Comparing methods with experiment: volume

C12H7Br3O (P-1)
- calculated, r²SCAN+rVV10: 12.91 Å³/atom
- measured: 13.87 Å³/atom (293 K, diffraction)

Ba2Hg3Pd7O14 (C2/m)
- calculated, GGA-PBE: 14.63 Å³/atom
- calculated, r²SCAN: 14.04 Å³/atom
- calculated, PET-OMAD-S (machine-learned potential): 13.82 Å³/atom
- measured: 13.79 Å³/atom (diffraction)

Dy2W3O12 (C2/c)
- calculated, r²SCAN: 13.41 Å³/atom
- measured: 13.48 Å³/atom (diffraction)

(C12H14N2)Cl2 (P-1)
- calculated, r²SCAN+rVV10: 9.72 Å³/atom
- measured: 9.93 Å³/atom (diffraction)